Computed values

As measured, BPO4 (tetragonal, I-4) has a density of 2.807 g/cm³ (X-ray density, hydrothermally grown). At the PBEsol level, BPO4 (P1) shows a unit-cell parameter a of 4.459 angstrom, a cell length b of 4.524 angstrom, a unit cell dimension c of 10.21 angstrom, a density of 2.910 g/cm3, a mean NN distance of 1.462 angstrom and a shortest center-to-vertex distance in the O coordination polyhedron of 1.339 angstrom.

According to SevenNet-0 (machine-learned potential), KTe2O6 (Fd-3m) has a ΔHf of -1.2 eV per atom.

At the rev-vdW-DF2 level, CTe3S (Cm) shows a volume of 24 Å^3/atom.

At the WC level, Li2Mg2CS (P4mm) (remark: doubtful) shows a hole effective mass (harmonic mean over directions) of 1.218 m_e.

When unstrained GdCo3B2 (P6/mmm) is measured, the saturation moment per atom is 1.15 μB. At the r²SCAN level, GdCo3B2 (P6/mmm) (uniaxial strain ∥ [0001]: +3%, transverse dimensions constant) shows a net magnetization of 1.3 Bohr magnetons per atom.

According to PET-MAD-S 1.6 (machine-learned potential), ordered Ge1.5Si1.5N4 (R-3m) has a second-order elastic constant C44 of 189.4 GPa, a Poisson's ratio (Voigt–Reuss–Hill average) of 0.193, an empirically estimated Vickers hardness of 32.59 GPa, an isotropic aggregate VP of 10.21 km/s, a transverse wave speed cT in a polycrystalline solid of 6.299 km/s and a Debye temperature from elastic constants of 993.4 K.

When Rb2SnCl6 (Fm-3m) is measured, the optical gap is 4.42 eV (powder, diffuse reflectance). At the SCAN level, vacancy-ordered double perovskite Rb2SnCl6 (Fm-3m) shows a calculated E_gap of 3.0 eV.

According to PET-OMAD-S (machine-learned potential), YGaScN3 (Cm) has a volume of 14 Å^3/atom.

At the PBE+D3 level, HgAl5 (P2/m) (remark: doubtful: the k-mesh, or the interpolation on it, may be too coarse) shows a mean density of states in a window of roughly ±0.2 eV centred on EF of 0.373 states/eV per atom.

According to r²SCAN, Ca2MoCrO6 (P4/mmm) has a highest spin moment of any atom of 2.690 μB.

At the PBEsol level, K4Ag2AsBi (Amm2) ((001) biaxial strain, ε = -1.5%) shows a frequency of the lowest Γ-point optical mode (negative values denote imaginary frequencies) of 53.47 1/cm.

According to PET-MAD-S 1.6 (machine-learned potential), Zn2InAl3O8 (R-3m) has a volume of 10 Å^3/atom.